* WTaPd4 in P4/mmm: HSE06 computed band gap 0.00 eV
* Mg₂Zn₃SSe₄ in R3m: HSE06 computed band gap 2.78 eV
* LiTlS in P3m1, +1.12% shear strain between [0001] and [1-100]: AM05 (remark: doubtful: the k-points may have missed a band edge, or a crossing of bands) computed band gap 1.39 eV
* SnCdSeTe in P63mc: RS-DDH computed band gap 0.83 eV
* CoAuNi in I4mm: HSE06 (remark: doubtful: the cell isn't fully relaxed) computed band gap 0.00 eV
* wurtzite GaN in P63mc, +2.4% uniaxial strain along [11-20]: GW (G₀W₀@PBEsol) (remark: doubtful: the result may have an error that comes from the set-up or the analysis) computed band gap 2.91 eV [lab value: unstrained GaN (hexagonal, P63mc): band gap 3.4 eV]
* Na₂Ge₂O₅ (sodium digermanate) in C2/m, on the lattice of Na2Ti2O5: optB86b-vdW computed band gap 0.88 eV
* BaSr₂Sb₂ in P3̄m1: GW (G₀W₀@r²SCAN) computed band gap 1.20 eV
* EuZn in P4/mmm: HSE06 computed band gap 0.00 eV
* AgIn₂AsSe₂ in I4̄m2, on the lattice of AgIn2PSe2: LDA (VWN) computed band gap 0.00 eV
* AgMnO₂ in C2/m, -1% biaxial strain in the (100) plane: HSE06 (remark: not the ground state) computed band gap 1.95 eV [lab value: unstrained AgMnO2 (C2/m): band gap 1.43 eV (powder, indirect optical transition)]
* CsRbNaAlH6 in F-43m, -0.5% biaxial strain in the (001) plane: r²SCAN computed band gap 2.80 eV